{"compound": "AuTeCl", "space_group": "P-3", "method": "r2SCAN+D4", "enthalpy of formation [eV per atom]": -0.35}
{"compound": "LiVN2", "space_group": "R-3m", "method": "r2SCAN+rVV10", "enthalpy of formation [eV per atom]": -0.98}
{"compound": "hexagonal Laves phase TaCr2", "expt.": "TaCr2 (phase not stated): formation enthalpy -27 kJ/mol", "method": "r2SCAN", "enthalpy of formation [eV per atom]": 0.07}
{"compound": "KNaCuAs", "space_group": "Pmmn", "method": "r2SCAN", "enthalpy of formation [eV per atom]": -0.42}
{"compound": "CeAuSn", "space_group": "P6_3mc", "method": "r2SCAN", "enthalpy of formation [eV per atom]": -0.90}
{"compound": "YbCrTeO6", "space_group": "P2_12_12", "method": "r2SCAN+U", "enthalpy of formation [eV per atom]": -2.27}
{"compound": "Mn3SnB", "space_group": "Pm-3m", "method": "r2SCAN", "enthalpy of formation [eV per atom]": -0.12}
{"compound": "BaGa2As2", "space_group": "I4/mmm", "method": "r2SCAN", "enthalpy of formation [eV per atom]": -0.58}
{"compound": "CsAs4O6F", "space_group": "P1", "method": "rev-vdW-DF2", "enthalpy of formation [eV per atom]": -1.50}
{"compound": "ScNiGa2", "space_group": "Cmcm", "method": "PBE", "enthalpy of formation [eV per atom]": -0.64}
{"compound": "Cs2PoI6", "space_group": "Fm-3m", "method": "r2SCAN+rVV10", "enthalpy of formation [eV per atom]": -1.01}
{"compound": "FeNbCl6", "space_group": "P-1", "method": "r2SCAN+U", "enthalpy of formation [eV per atom]": -1.34}
{"compound": "CdAl4S7", "space_group": "C2", "method": "r2SCANh", "enthalpy of formation [eV per atom]": -1.21}
{"compound": "chalcopyrite InAlAs2", "method": "r2SCAN", "enthalpy of formation [eV per atom]": -0.51}
{"compound": "PbAu2O4", "space_group": "I4_1/a", "method": "PBE", "enthalpy of formation [eV per atom]": -0.50}
{"compound": "K2Fe(SO4)F2", "space_group": "P21/m", "method": "r2SCAN+U", "enthalpy of formation [eV per atom]": -2.24}
{"compound": "GeI4Br", "space_group": "P-1", "method": "r2SCAN+D4", "enthalpy of formation [eV per atom]": -0.26}
{"compound": "HfTeSe", "space_group": "Cm", "method": "r2SCAN+rVV10", "enthalpy of formation [eV per atom]": -1.25}
{"compound": "BaCdAs", "space_group": "C2/m", "method": "r2SCAN", "enthalpy of formation [eV per atom]": -0.94}
{"compound": "NiMnO(AsO4)", "space_group": "C2/c", "method": "PBE+U", "enthalpy of formation [eV per atom]": -1.60}
{"compound": "full-Heusler Ba2AuSb", "method": "r2SCAN", "enthalpy of formation [eV per atom]": -1.11}
{"compound": "TlMnCl4", "space_group": "R-3", "method": "r2SCAN+U+rVV10", "enthalpy of formation [eV per atom]": -1.23}
{"compound": "Pr4MgMn3O12", "space_group": "P-1", "method": "r2SCAN", "enthalpy of formation [eV per atom]": -3.03}
{"compound": "SnTe2S6", "space_group": "Pa-3", "method": "r2SCAN+rVV10", "enthalpy of formation [eV per atom]": -0.03}
{"compound": "HeFeF3", "space_group": "Pm-3m", "method": "r2SCAN+U", "enthalpy of formation [eV per atom]": -2.10}
{"compound": "YNi4Si2", "space_group": "P4_2/mnm", "system": "spin-restricted", "method": "r2SCAN", "enthalpy of formation [eV per atom]": -0.65}
{"compound": "PdSeS", "space_group": "Cc", "method": "r2SCAN+rVV10", "enthalpy of formation [eV per atom]": -0.29}
{"compound": "IrO3", "space_group": "R-3c", "method": "r2SCAN+rVV10", "enthalpy of formation [eV per atom]": -0.65}
{"compound": "Li2AgF4", "space_group": "I4/mmm", "method": "r2SCAN", "enthalpy of formation [eV per atom]": -2.28}
{"compound": "rhombohedral GdOF", "expt.": "formation enthalpy -1201 kJ/mol (powder, 298 K, oxide melt drop solution calorimetry)", "method": "r2SCAN", "enthalpy of formation [eV per atom]": -4.11}
{"compound": "Cs2HgMnCl6", "space_group": "R-3m", "method": "r2SCAN", "enthalpy of formation [eV per atom]": -1.69}
{"compound": "Rb2AgCuCl6", "space_group": "Fm-3m", "method": "r2SCAN+rVV10", "enthalpy of formation [eV per atom]": -1.41}